Computed values

At the HSE06 hybrid DFT level, GeSi$_{6}$C (P3m1, #156) (biaxial ε$_{∥}$ = +1%, (0001) plane) shows a lowest optical phonon at the zone centre (negative if imaginary) of 68.10 cm⁻¹.
According to r2SCANh, SrLa2TiO6 (R-3) has a volume of 14.6 Å³/atom.
When ScIr (Pm-3m) is measured, the volume is 16.48 Å³/atom (diffraction). According to PET-OMAD-S (machine-learned potential), B2 ScIr (Pm-3m) has a volume of 16.2 Å³/atom.
Experimentally, InAgSe2 (I-42d) has a highest zone-centre phonon of 219 cm⁻¹ (single crystal, polarised far-infrared reflectivity at room temperature). At the r2SCAN meta-GGA level, chalcopyrite InAgSe$_{2}$ (remark: without LO-TO splitting) shows a top optical phonon of 207 cm-1.
At the DFT (PBEsol) level, NiPdSb (F$\bar{4}$3m, #216) shows a phonon-limited resistivity at 300 K of 9.8 μΩ cm.
At the DFT-LDA level, Nb$_{2}$Ba$_{2}$O$_{7}$ (C2/m, #12) (uniaxial [010] strain of +3%) shows a volume of 19.4 Å³/atom.
At the r2SCAN meta-GGA level, RbCrF6 (R-3) (-3.6% biaxial strain in the (0001) plane) (remark: without LO-TO splitting) shows a top optical phonon of 668 cm-1.
At the HSEsol level, Hf3TaV2 (P4mm) shows a computed band gap of 0.00 eV.
According to DFT (PBEsol), SnAu$_{2}$Ag$_{2}$ (Cm, #8) has a bulk modulus of 120 GPa.
According to DD-r2SCANH, Ca2Cu4Te3Se (Cm) (at 6 GPa) has a computed band gap of 1.84 eV.
At the WC level, In$_{3}$CuPd$_{4}$ (P4/mmm, #123) (lattice fixed to that of Pd$_{4}$CuAl$_{3}$) shows a density of states within about 0.2 eV of the Fermi level of 0.307 states/eV per atom.
Experimentally, LaBa2SbO6 (R-3) has a static permittivity of 15.8 (polycrystal, resonant modes of a filled microwave cavity). According to r2SCAN+D3(BJ), LaBa$_{2}$SbO$_{6}$ (Fm$\bar{3}$m, #225) has a static permittivity of 34.1.
According to SevenNet-0 (machine-learned potential), W$_{2}$NbCN$_{2}$ (Cm, #8) has a shear modulus (Hill average) of 119.3 GPa, a Young's modulus (Hill average) of 319.5 GPa, a Poisson's ratio (Hill average) of 0.339, a longitudinal speed of sound in a polycrystal of 6.152 km/s, a transverse speed of sound in a polycrystal of 3.036 km/s and an elastic Debye temperature of 460.4 K.
According to r2SCAN meta-GGA, Zn$_{4}$Mg$_{2}$S$_{3}$Te$_{3}$ (P3m1, #156) has a density of 4.333 g/cm³, a mean distance to the nearest neighbour of 2.472 Å, a lattice constant a of 4.138 Å, a lattice constant c of 20.39 Å and a mean distance from the Mg site to its 4 nearest neighbours of 2.598 Å.
At the r2SCAN meta-GGA level, Al2Ga2Sb3P (Cmm2) shows a volume of 26.7 Å³/atom.
At the r2SCAN meta-GGA level, LaLuPt2 (Amm2) shows an energy of formation of -1.29 eV/atom.